zinc metasilicate [Cmme, orthorhombic] | HSE06 | volume: 14.0 Å³ per atom [lab value: ZnSiO3 (C2/c): volume = 11.05 Å³/atom (diffraction)]
orthorhombic gadolinium nickelate | r²SCAN+U | volume: 10.8 Å³ per atom